| Crystal | Space group | Case | Theory | Remark | Result | experimental value |
|---|---|---|---|---|---|---|
| WSiC₂ | P3m1, #156 | - | DFT (PBEsol) | - | density of electronic states g(E) within roughly 0.2 eV on either side of the Fermi level 0.346 states/eV per atom | - |
| 3R-TaS2 | R3m | - | LDA (VWN) | - | density of electronic states g(E) within roughly 0.2 eV on either side of the Fermi level 0.745 states/eV per atom; avg. Fermi velocity v_F 2.778 10⁵ m/s | - |
| TiRu₂Al | P4/mmm, #123 | under uniaxial strain of +3% in the [001] direction | DFT (PBE) | - | density of electronic states g(E) within roughly 0.2 eV on either side of the Fermi level 0.632 states/eV per atom; avg. Fermi velocity v_F 3.808 10⁵ m/s; strain energy 11.05 meV/atom; uniaxial stress (tension positive) 8.091 GPa | - |
| L11 CoPt | - | - | DFT (PBEsol) | - | density of electronic states g(E) within roughly 0.2 eV on either side of the Fermi level 1.036 states/eV per atom; avg. Fermi velocity v_F 4.009 10⁵ m/s; spin polarization near the Fermi level -64.12 %; highest spin magnetic moment among all atomic sites 1.848 Bohr magnetons | CoPt (P4/mmm): ordered moment = 1.7 μB (powder, for Co, neutron diffraction) |
| TiSTe | - | 2D form, uniaxial strain ε_xx = +2%, x ∥ shortest lattice vector | r2SCAN meta-GGA | doubtful | density of electronic states g(E) within roughly 0.2 eV on either side of the Fermi level 0.250 states/eV per atom | - |
| HfNbCN | R3m, #160 | under uniaxial strain of -1% in the [0001] direction | r2SCAN meta-GGA | - | density of electronic states g(E) within roughly 0.2 eV on either side of the Fermi level 0.324 states/eV per atom; avg. Fermi velocity v_F 6.751 10⁵ m/s | - |
| ordered Ta₀.₅Nb₀.₅N | P6̄m2, #187 | - | PBEsol+SOC | - | density of electronic states g(E) within roughly 0.2 eV on either side of the Fermi level 0.072 states/eV per atom | - |
| hexagonal close-packed Zn | - | under uniaxial strain of +2% in the [0001] direction | r2SCAN meta-GGA | - | density of electronic states g(E) within roughly 0.2 eV on either side of the Fermi level 0.182 states/eV per atom; uniaxial stress (tension positive) 2.594 GPa | - |
| rocksalt NbC | - | - | DFT (PBEsol) | - | density of electronic states g(E) within roughly 0.2 eV on either side of the Fermi level 0.358 states/eV per atom; avg. Fermi velocity v_F 8.206 10⁵ m/s | - |
| ε-FeSi-type NiSi | - | - | optB86b-vdW | - | density of electronic states g(E) within roughly 0.2 eV on either side of the Fermi level 0.339 states/eV per atom | - |
| ordered Ge₀.₁₂₅Si₀.₈₇₅ | R3, #146 | -4.5% (0001) biaxial strain | GFN1-xTB (tight binding) | - | density of electronic states g(E) within roughly 0.2 eV on either side of the Fermi level 0.205 states/eV per atom; strain energy 39.51 meV/atom; mean in-plane stress σ_∥ (positive = tensile) -7.147 GPa | - |
| Sn2GeO2 | I-4m2 | - | DFT-LDA | doubtful | density of electronic states g(E) within roughly 0.2 eV on either side of the Fermi level 0.306 states/eV per atom | - |